| crystal | space group | system | method | remark | calculated energy gap [eV] | measured |
|---|---|---|---|---|---|---|
| Ba2NiN2 | I4/mmm | - | N12-SX | - | 1.48 | - |
| KCrOsO6 | P312 | (11-20) surface, 5.1 Å film | HSEsol | not the ground state | 2.98 | - |
| Sr4Au2N | No. 139 | (100) face, thickness t = 12.6 Å | BEEF-vdW | - | 0.00 | - |
| pyrite-type SiN2 | - | (001) face, thickness t = 6.7 Å | HSEsol | - | 4.61 | - |
| In5P2As3 | No. 119 | (100) face, thickness t = 8.5 Å | MVS | - | 1.87 | In5P2As3 (alloy, F-43m): band gap 0.79 eV (film, 77 K, photoluminescence) |
| TiRuRhZn | - | (110) slab, ~8 Å thick, outermost Rh replaced by Ir | vdW-DF-cx | - | 0.00 | - |
| Cs2AuBr7 | I4/mmm | (100) surface, 15.9 Å film | BLYP | - | 1.06 | - |
| CoAuSn4 | - | (10-10) film, about 8 Å thick ({211} on the underlying cubic axes), with Sb for the outermost Sn | HSE12s | - | 0.00 | - |